Computed values

According to HISS, a (100) slab of Au₂SrSiSe₄ (space group I222) (slab thickness = 16.4 Å) has an ionization potential of 5.9 eV.
According to HSE06, the (010) surface of La2ZnRhO6 (space group P21/c) (11.3 Å film) (remark: doubtful: this k-mesh is coarse for a metal) has an ionization potential of 6.2 eV.
At the r2SCAN level, a (010) slab of TiInF₅ (space group Imm2) (slab thickness = 4.5 Å) shows an ionization potential of 7.7 eV.
According to r2SCAN, a (110) slab of Cs₂SiH₆ (space group Fm-3m) (slab thickness = 11.8 Å) has an ionization potential of 4.5 eV.
According to HSE06, a (001) slab of ordered PbSe₀.₅Te₀.₅ (space group I4₁/amd) (slab thickness = 9.4 Å) has an ionization potential of 4.7 eV.
At the HISS level, the (010) surface of Mg2Cd3S2Se3 (space group Cm) (4.2 Å film) shows an ionization potential of 7.1 eV.
At the PBEsol+D3(BJ) level, a (010) slab of Zn₂CdS₃ (space group Cc) (slab thickness = 5.9 Å) shows an ionization potential of 5.9 eV.
At the r2SCAN level, a (11-20) slab of Ra₂AsI (space group R-3m) (slab thickness = 7.4 Å) shows an ionization potential of 2.9 eV.
According to PBEsol, a (0001) slab of BiYO₃ (space group R-3) (slab thickness = 9.8 Å) has an ionization potential of 6.2 eV.
According to PBEsol, a (100) slab of ordered Cd₀.₄Hg₀.₄Zn₀.₂Se (space group I-4m2) (slab thickness = 6.4 Å) has an ionization potential of 5.2 eV.
According to HSE06, a (100) slab of beta-silver aluminum oxide (slab thickness = 10.7 Å) has an ionization potential of 6.1 eV.
According to mBEEF, a (100) slab of HgRb₂GeSe₄ (space group I-4) (slab thickness = 7.7 Å) has an ionization potential of 5.5 eV.
At the r2SCAN level, the (11-20) surface of HgGeS (space group P3m1) (10.7 Å film) shows an ionization potential of 5.4 eV.
At the HISS level, a film, in (110) orientation, of MnSc₂Mg₂S₆ (film thickness ~10 Å, plane indexed on the ordered lattice, O replacing the outermost S atoms) shows an ionization potential of 5.1 eV.
In the lab, CsPbI3 (orthorhombic perovskite, Pnma) shows an ionisation energy of 6.25 eV (film, UPS with fitted band onset). At the TPSS level, a (110) slab of CsPbI₃ (caesium lead iodide) (space group Cmcm) (slab thickness = 9.0 Å) shows an ionization potential of 5.7 eV.
At the HSE12s level, a (100) slab of FeSnMgF₆ (space group C2) (slab thickness = 5.3 Å) shows an ionization potential of 6.7 eV.